Simulation summary

Formula & Space group & System & Method & Remark & Result & observed \\
\hline
Sr2SnO4 & P42/ncm & +3.6% biaxial strain in the (001) plane & DFT-r2SCAN & - & CBM effective mass 0.41 m0 & - \\
Ni$_{5}$Lu & P6/mmm, hexagonal & - & DFT-PBEsol & - & mean atomic volume 12.7 Å^3/atom & volume 13.39 Å³/atom (diffraction) \\
LaRu12 & I4/mmm & - & PBEsol+DMFT & - & largest persistent d-electron local moment in the paramagnet 0.222 μ_B; maximum instantaneous local moment of a d shell 1.618 μ_B; mass enhancement m*/m 1.273 & - \\
Cd$_{2}$Pb$_{3}$S$_{5}$ & I4/mmm, tetragonal & - & HISS+SOC & - & computed bandgap 0.89 eV & - \\
PtF$_{4}$ & I4$_{1}$md, tetragonal & uniaxial strain ∥ [110]: -0.75% & BEEF-vdW & doubtful: the cells may differ in a second way, such as a distortion that only some of them made, so their differences needn't come from the stated change & CBM effective mass 4.36 m0 & - \\
cubic perovskite SrSiO$_{3}$ & - & under biaxial strain of -0.5% in the (001) plane & r2SCAN0 & - & computed bandgap 6.38 eV & - \\
NbGaF$_{8}$ & Cmmm, orthorhombic & - & HSE06+D3 & - & E$_{onset}$ (α = 10 μm⁻¹) 7.648 eV; reflectivity R(λ = 589 nm) 4.346 %; RI at 589 nm 1.527; extinction coefficient k at 589 nm 0.000; RI at 193 nm 1.816; extinction coefficient k at 193 nm 0.053 & - \\
C6H4BrNO & P21 & - & r2SCAN+D4 & - & hole effective mass (harmonic mean over directions) 3.753 m0 & - \\